First-principles data

[HSE06] SrThO3 (Pm-3m): atomic volume = 19 A^3/atom
[r2SCAN] tetragonal MgBeAs (magnesium beryllium arsenide) (No. 129): atomic volume = 17 A^3/atom
[rev-vdW-DF2] orthorhombic F3 Ra2 Sb1 Te2 (No. 39): atomic volume = 28 A^3/atom
[r2SCAN] K2Pb7 (P-3m1): atomic volume = 35 A^3/atom
[r2SCAN+rVV10] Rb2PtH3At3 (P31m): atomic volume = 31 A^3/atom
[HSE06] chalcopyrite copper thiogallate: atomic volume = 19 A^3/atom; vs measured: volume 18.75 Å³/atom (diffraction)
[PBEsol] orthorhombic Y3Rh2Ge3 (yttrium rhodium germanide) (No. 63): atomic volume = 19 A^3/atom
[HSE06] orthorhombic F1 N6 Na3 (No. 71): atomic volume = 14 A^3/atom
[r2SCAN] trigonal Rb3RhH6 (rubidium rhodium hydride) (No. 164): atomic volume = 22 A^3/atom
[PBEsol] SrPd3B2 (P6/mmm): atomic volume = 14 A^3/atom
[HSE06] orthorhombic Li2SrGe (lithium strontium germanide) (No. 59): atomic volume = 23 A^3/atom
[r2SCAN] monoclinic Li6Zr4S11 (lithium zirconium sulfide) (No. 12): atomic volume = 19 A^3/atom
[r2SCAN+rVV10] PrOF (R-3m): atomic volume = 15 A^3/atom
[r2SCAN] cubic Ba-Cd-Bi compound Ba2CdBi (No. 225): atomic volume = 39 A^3/atom
[r2SCAN] tetragonal O9 P2 Sn4 (No. 82): atomic volume = 17 A^3/atom
[r2SCAN+rVV10] orthorhombic Au1 Br1 Te2 (No. 63): atomic volume = 28 A^3/atom
[r2SCAN] tetragonal UO2(SO4) (uranyl sulphate) (No. 84): atomic volume = 16 A^3/atom; vs measured: UO2(SO4) (P21/c): volume 15.08 Å³/atom (diffraction)
[r2SCAN+rVV10] BaAg2As4 (I4/mmm): atomic volume = 26 A^3/atom
[r2SCAN+rVV10] rutile SnO2 (P42/mnm): atomic volume = 12 A^3/atom; vs measured: volume 11.91 Å³/atom (diffraction)
[r2SCAN] trigonal Ge2 H6 Mg6 Rh1 (No. 164): atomic volume = 13 A^3/atom
[PBE] orthorhombic LaSBr (lanthanum sulfobromide) (No. 31): atomic volume = 30 A^3/atom
[r2SCAN] rhombohedral Bi1 Na1 O6 Te2 (No. 146): atomic volume = 18 A^3/atom
[r2SCAN+rVV10] tetragonal TaReTcSb (tantalum rhenium technetium antimonide) (No. 129): atomic volume = 16 A^3/atom
[r2SCAN] CdI2-type calcium diiodide (No. 164): atomic volume = 43 A^3/atom